DFT results

Q: What does DFT (r2SCAN) give for CaMgHg2Zn3S7 (Cm) (1.5 GPa)?
A: The mean atomic volume is 23 Å³ per atom.

Q: What does PBEsol+U give for Ti4C3O (Cmmm)?
A: The mean atomic volume is 10 Å³ per atom.

Q: What does MACE-MPA-0 (machine-learned potential) give for DyInSe2 (R-3m)?
A: The mean atomic volume is 29 Å³ per atom.

Task: estimate the DFT (PBEsol) result for SrPd2SnP (I4mm) ((001)-plane biaxial strain: +2.4%).
Answer: mean atomic volume 20 Å³ per atom

Task: estimate the MACE-MPA-0+D3(BJ) (machine-learned potential) result for SiH4 (C2/c) (6 GPa) (remark: doubtful: it relaxed to a cell whose proportions differ from the given one's by over 8%).
Answer: mean atomic volume 9 Å³ per atom

Q: What does DFT (PBEsol) give for TiMnPtAl (F-43m)?
A: The mean atomic volume is 13 Å³ per atom.

Q: What does DFT (PBEsol) give for MnAg3Zn4 (P4/mmm)?
A: The mean atomic volume is 15 Å³ per atom.

Task: estimate the MACE-MPA-0 (machine-learned potential) result for InPO4 (P6222).
Answer: mean atomic volume 19 Å³ per atom
In experiments on InPO4 (Cmcm), the volume is 11.75 Å³/atom (diffraction).

Q: What does DFT (PBEsol) give for RuMo3 (P21/m) (3 GPa)?
A: The mean atomic volume is 15 Å³ per atom.

Q: What does DFT (r2SCAN) give for H4MnO2Cl2 (C2/m) (+1.5% uniaxial strain along [001]) (remark: not the ground state)?
A: The mean atomic volume is 13 Å³ per atom.
Experiment gives unstrained H4MnO2Cl2 (C2/m) a volume of 13.22 Å³/atom (diffraction).

Task: estimate the GFN1-xTB (tight binding) result for ordered Sn0.5Ge0.5 (C2/m).
Answer: mean atomic volume 20 Å³ per atom

Q: What does DFT-LDA give for CrIr3 (Pm-3m) (ε_[111] = +1.5%, uniaxial)?
A: The mean atomic volume is 13 Å³ per atom.

Task: estimate the r2SCAN+D3(BJ) result for C9H11ClN2O (P-1) (1.5 GPa).
Answer: mean atomic volume 9 Å³ per atom
In the lab, C9H11ClN2O (P-1) at ambient pressure shows a volume of 10.41 Å³/atom (293 K, diffraction).

Q: What does r2SCAN+rVV10 give for GaBNSb (P3m1) (at 3 GPa)?
A: The mean atomic volume is 15 Å³ per atom.

Q: What does DFT (r2SCAN) give for YSc2Al2N5 (C2/m) (-0.5% biaxial strain in the (001) plane)?
A: The mean atomic volume is 11 Å³ per atom.

Q: What does DFT (PBEsol) give for ZrSi2 (Cmcm) (ε_[100] = +0.75%, uniaxial)?
A: The mean atomic volume is 16 Å³ per atom.
In the lab, unstrained ZrSi2 (Cmcm) shows a volume of 16.71 Å³/atom (diffraction).

Task: estimate the SevenNet-l3i5 (machine-learned potential) result for Nb3VAs4Te4 (C2) (8 GPa).
Answer: mean atomic volume 19 Å³ per atom

Q: What does DFT (PBEsol) give for In2SnAs (P63/mmc)?
A: The mean atomic volume is 25 Å³ per atom.

Task: estimate the PET-OMat-S (machine-learned potential) result for CaAgAs (P-6m2).
Answer: mean atomic volume 23 Å³ per atom
In the lab, CaAgAs (P-62m) shows a volume of 21.32 Å³/atom (diffraction).

Q: What does DFT (PBEsol) give for Heusler MnCo2Ge ((001)-plane biaxial strain: -1.5%)?
A: The mean atomic volume is 11 Å³ per atom.

Task: estimate the MACE-MPA-0 (machine-learned potential) result for CsNa2As (R3m).
Answer: mean atomic volume 37 Å³ per atom

Task: estimate the DFT (r2SCAN) result for Sr3LaTa2Fe2O12 (P1) ((001)-layered antiferromagnetic order).
Answer: mean atomic volume 13 Å³ per atom

Q: What does PET-OMat-S (machine-learned potential) give for CaGeTe2 (Fd-3m)?
A: The mean atomic volume is 30 Å³ per atom.

Q: What does DFT (PBEsol) give for CoAuSn (I4/mmm) (12 GPa)?
A: The mean atomic volume is 16 Å³ per atom.

Task: estimate the DFT (r2SCAN) result for ordered W0.25Mo0.75 (P2/m) (ε_[001] = -0.75%, uniaxial).
Answer: mean atomic volume 16 Å³ per atom

Q: What does PET-MAD-S 1.6 (machine-learned potential) give for InAlS3 (P63/mmc)?
A: The mean atomic volume is 21 Å³ per atom.

Task: estimate the DFT (r2SCAN) result for Ag4Al3 (I4mm) ((001)-plane biaxial strain: +2.4%).
Answer: mean atomic volume 17 Å³ per atom

Q: What does DFT (PBEsol) give for ScAgIn2 (Pm-3m)?
A: The mean atomic volume is 21 Å³ per atom.

Q: What does WC give for CaAg6Ga2 (P4/mmm)?
A: The mean atomic volume is 19 Å³ per atom.

Q: What does SevenNet-l3i5 (machine-learned potential) give for MgSc2O4 (Cmce)?
A: The mean atomic volume is 12 Å³ per atom.

Q: What does DFT (PBEsol) give for Hf2N2Se (P63/mmc)?
A: The mean atomic volume is 15 Å³ per atom.

Q: What does SevenNet-0 (machine-learned potential) give for Zr5Ni2Ag (P-4m2)?
A: The mean atomic volume is 19 Å³ per atom.